| Formula | Symmetry | Case | Theory | Remark | Atomic volume [A^3/atom] | measured |
|---|---|---|---|---|---|---|
| MgTaPtAu | P4/nmm | - | PET-OMat-S (machine-learned potential) | - | 17.0 | - |
| C7H5NS5 | P-1 | -1% uniaxial strain along [100] | rVV10 | - | 13.7 | - |
| Ge2BiO3 | C2/m | - | rev-vdW-DF2 | - | 17.3 | - |
| Hg3Zn2Se5 | Cm | - | Stillinger-Weber (force field) | - | 25.8 | - |
| Ag9Cu | C2/m | +2% uniaxial strain along [001] | DFT (r2SCAN) | - | 16.8 | - |
| GaAlAs2 | P3m1 | - | DFT-LDA | - | 22.3 | - |
| BaMg2LaFe | P4/mmm | -1% biaxial strain in the (001) plane | DFT (PBEsol) | - | 26.9 | - |
| Ta5WCo6 | Immm | - | DFT (PBEsol) | - | 13.6 | - |
| CuAl8 | I4/mmm | - | EAM (force field) | - | 14.9 | - |
| Na2BrI | R-3m | P2/m order with 50% unlike pairs | DFT (r2SCAN) | - | 29.7 | - |
| NiCu6 | C2/m | +0.75% uniaxial strain along [010] | DFT (PBEsol) | - | 11.2 | - |
| Ni3AgSn2Sb | Cm | at 4 GPa | WC | - | 16.6 | - |
| Co5Ir2 | C2/m | - | DFT (PBEsol) | - | 11.3 | - |
| Sc2OS2 | P4/nmm | - | HSE06+D3(BJ) | - | 16.6 | - |
| tetragonal SrTiO3 | - | +0.75% biaxial strain in the (110) plane | hybrid DFT (HSE06) | - | 12.0 | unstrained SrTiO3 (I4/mcm): volume 11.84 Å³/atom (diffraction) |
| C10H6S2 | P-1 | - | r2SCAN+D3(BJ) | - | 11.1 | volume 11.80 Å³/atom (298 K, diffraction) |
| LiS | P6_3/mmc | - | MS1 | - | 16.3 | - |
| Ti4InN2S | P-6m2 | +1.2% biaxial strain in the (11-20) plane | PET-OMat-S (machine-learned potential) | - | 13.7 | - |
| RbPaF6 | Cmme | at 5 GPa | PET-MAD-S 1.6+D3(BJ) (machine-learned potential) | - | 15.4 | RbPaF6 (Cmme) at ambient pressure: volume 17.73 Å³/atom (diffraction) |
| C32H30O8S2 | P-1 | at 1.5 GPa | r2SCAN+D3(BJ) | doubtful: the cell isn't fully relaxed | 8.6 | C32H30O8S2 (P-1) at ambient pressure: volume 9.78 Å³/atom (100 K, diffraction) |
| TaW5Mo | Fmm2 | -1.5% biaxial strain in the (001) plane | EAM (force field) | - | 15.8 | - |
| Ba2CaS3 | P-3m1 | - | DFT (r2SCAN) | - | 29.6 | - |
| In7P2As4Sb | R3m | at 4 GPa | DFT (PBEsol) | - | 26.6 | - |
| TiNi4Au | F-43m | at 10 GPa | DFT (PBEsol) | - | 11.6 | - |
| RuPtAgAl | F-43m | - | DFT (PBEsol) | - | 14.9 | - |
| Co3Ni | P63/mmc | - | DFT (PBEsol) | - | 10.3 | - |
| PtPd5 | P-62m | - | BEEF-vdW | - | 15.8 | - |
| HfTa2VC3 | R3m | +2% biaxial strain in the (0001) plane | MACE-MPA-0 (machine-learned potential) | - | 12.4 | - |
| Ga2AlN3 | F222 | - | PET-OMAD-S (machine-learned potential) | - | 11.1 | - |
| SrCuO2 | Cmcm | -3.6% uniaxial strain along [001] | WC | - | 13.9 | - |
| Mg4NiRhPt2Sb4 | I222 | - | PET-OMat-S (machine-learned potential) | - | 20.1 | - |
| CS2 | Pnma | - | rVV10 | - | 25.0 | - |